With PBE+D3(BJ)+U, we obtain for RbMg₂AsS (space group I4̄m2) (at the lattice parameters of RbCd₂AsS) (remark: without LO-TO splitting) a highest Γ-point phonon frequency of 346 cm^-1.

With PBEsol, we obtain for delta′-NbN (space group P63/mmc) (-1% biaxial strain in the (10-10) plane) (remark: without LO-TO splitting) a highest Γ-point phonon frequency of 680 cm^-1.

Calculations on CaMg₂Al₂ intermetallic (space group Cm) with PET-OMat-S (machine-learned potential) (remark: without LO-TO splitting) yield a highest Γ-point phonon frequency of 346 cm^-1.

Calculations on CdZnSSe (space group Pmm2) ((100) biaxial strain, ε = +2.25%) with MACE-MPA-0 (machine-learned potential) (remark: without LO-TO splitting) yield a highest Γ-point phonon frequency of 242 cm^-1.

Calculations on B2 cobalt monoaluminide (space group Pm3̄m) (pressurized to 6 GPa) with PET-OMAD-S (machine-learned potential) (remark: without LO-TO splitting) yield a highest Γ-point phonon frequency of 356 cm^-1.

With SevenNet-l3i5 (machine-learned potential), we obtain for the barium strontium zirconium oxide Ba₂SrZr₃O₉ (space group P4/mmm) (remark: without LO-TO splitting) a highest Γ-point phonon frequency of 740 cm^-1.

Calculations on the hafnium tungsten nitride HfWN₂ (space group P6̄) with PET-MAD-S 1.6 (machine-learned potential) (remark: without LO-TO splitting) yield a highest Γ-point phonon frequency of 716 cm^-1.

With PET-OMat-S (machine-learned potential), we obtain for TiMo intermetallic (space group Pm3̄m) (remark: without LO-TO splitting) a highest Γ-point phonon frequency of 243 cm^-1.

With MEAM (force field), we obtain for Co7Cu (space group C2/m) (remark: without LO-TO splitting) a highest Γ-point phonon frequency of 259 cm^-1.

With MACE-MPA-0+D3(BJ) (machine-learned potential), we obtain for CdTiO2Cl2 (space group Pmm2) (remark: without LO-TO splitting) a highest Γ-point phonon frequency of 497 cm^-1.

Calculations on NbWTe4 (space group P-6m2) with optB88-vdW (remark: without LO-TO splitting) yield a highest Γ-point phonon frequency of 242 cm^-1.

Calculations on NbP (space group I41md) (at 6 GPa) with PBEsol (remark: without LO-TO splitting) yield a highest Γ-point phonon frequency of 405 cm^-1. Experiment gives NbP (non-centrosymmetric body-centred tetragonal (NbAs type), I41md) at ambient pressure a highest zone-centre phonon of 389.2 cm⁻¹ (single crystal, 300 K, polarized micro-Raman).

Calculations on the titanium molybdenum boride TiMo₂B₆ (space group R3̄m) with SevenNet-l3i5 (machine-learned potential) (remark: without LO-TO splitting) yield a highest Γ-point phonon frequency of 822 cm^-1.

Calculations on wurtzite InP (space group P63mc) (+4.5% uniaxial strain along [0001]) with revPBE (remark: without LO-TO splitting) yield a highest Γ-point phonon frequency of 286 cm^-1. Experimentally, unstrained InP (zinc blende (B3), F-43m) has a highest zone-centre phonon of 306.9 cm⁻¹ (confocal micro-Raman).

Calculations on ZrN (zirconium(III) nitride) (space group F4̄3m) (at the lattice parameters of NbN) with PBE (remark: without LO-TO splitting) yield a highest Γ-point phonon frequency of 582 cm^-1.

With CHGNet 0.3.0 (machine-learned potential), we obtain for the lead tin telluride PbSnTe₂ (space group Pmm2) (remark: without LO-TO splitting) a highest Γ-point phonon frequency of 66 cm^-1. As measured, Pb0.5Sn0.5Te (alloy, cubic rocksalt, Fm-3m) has a highest zone-centre phonon of 29.04 cm⁻¹ (5 K, inelastic neutron scattering).

Calculations on rock-salt GaN (space group Fm-3m) (-1.5% biaxial strain in the (001) plane) with LDA (remark: without LO-TO splitting) yield a highest Γ-point phonon frequency of 317 cm^-1. Measurements on unstrained GaN (F-43m) find a highest zone-centre phonon of 552 cm⁻¹.

Calculations on B2 CuPd with SevenNet-0 (machine-learned potential) (remark: without LO-TO splitting) yield a highest Γ-point phonon frequency of 195 cm^-1.

With PBE, we obtain for the indium gallium aluminum phosphide InGaAlP₃ (space group Cm) (uniaxial strain ∥ [010]: -4.5%) (remark: without LO-TO splitting) a highest Γ-point phonon frequency of 427 cm^-1.

Calculations on a 2D form of titanium tin sulfide TiSnS₄ (biaxial in-plane strain ε = -1.5%) with PBE (remark: without LO-TO splitting) yield a highest Γ-point phonon frequency of 365 cm^-1.

With CHGNet 0.3.0 (machine-learned potential), we obtain for CdCoO2 (space group P4/mmm) (remark: not the ground state; without LO-TO splitting) a highest Γ-point phonon frequency of 400 cm^-1.

With MEAM (force field), we obtain for alpha-titanium (space group P6₃/mmc) ((0001) biaxial strain, ε = +0.5%) (remark: without LO-TO splitting) a highest Γ-point phonon frequency of 256 cm^-1.

Calculations on the yttrium scandium nitride YScN₂ (space group C2/m) with PET-OMAD-S (machine-learned potential) (remark: without LO-TO splitting) yield a highest Γ-point phonon frequency of 619 cm^-1.

With MACE-MPA-0 (machine-learned potential), we obtain for CoAl₃ intermetallic (space group P4/mmm) (remark: without LO-TO splitting) a highest Γ-point phonon frequency of 276 cm^-1.

With r2SCAN, we obtain for In₄P₂AsSb (space group P4̄m2) ((001) biaxial strain, ε = +1.5%) (remark: without LO-TO splitting) a highest Γ-point phonon frequency of 301 cm^-1.

Calculations on Ti3AlN (space group Pm-3m) with r2SCAN (remark: without LO-TO splitting) yield a highest Γ-point phonon frequency of 643 cm^-1.

Calculations on TaVN2 (space group P-6m2) (+2% biaxial strain in the (0001) plane, other dimensions held) with r2SCAN (remark: without LO-TO splitting) yield a highest Γ-point phonon frequency of 620 cm^-1.

With PET-OMat-S (machine-learned potential), we obtain for pyrite-type TiO2 (space group Pa-3) (remark: without LO-TO splitting) a highest Γ-point phonon frequency of 656 cm^-1. In experiments on TiO2 (rutile, P42/mnm), the highest zone-centre phonon is 826 cm⁻¹ (single crystal, B2g mode).

With PET-OMAD-S (machine-learned potential), we obtain for LaMg4Si3 (space group P4/mmm) (remark: without LO-TO splitting) a highest Γ-point phonon frequency of 415 cm^-1.

With PBEsol, we obtain for TiSiC2 (space group R3m) (+1.5% biaxial strain in the (0001) plane) (remark: without LO-TO splitting) a highest Γ-point phonon frequency of 742 cm^-1.

With rigid-ion Morse (force field), we obtain for rutile tin(IV) oxide ((001) biaxial strain, ε = +1.6%) (remark: without LO-TO splitting) a highest Γ-point phonon frequency of 821 cm^-1. In the lab, unstrained SnO2 (P42/mnm) shows a highest zone-centre phonon of 781 cm⁻¹ (Raman).

With BLYP, we obtain for the lanthanum silver oxide LaAgO₂ (space group P6₃/mmc) (pressurized to 5 GPa) (remark: without LO-TO splitting) a highest Γ-point phonon frequency of 615 cm^-1.